Calculated properties

[DFT-PBE] MoNbO5 (Amm2), at 2 gigapascals: atomic volume = 13.6 Å^3/atom
[DFT (LDA)] wurtzite AlP: atomic volume = 20.0 Å^3/atom
[DFT-PBEsol] chalcopyrite CuGaSe2 (I-42d): atomic volume = 21.7 Å^3/atom; vs observed: volume = 21.76 Å³/atom (293 K, diffraction)
[vdW-DF-C09] cuprite Cu2O: atomic volume = 12.8 Å^3/atom; vs observed: volume = 12.97 Å³/atom (diffraction)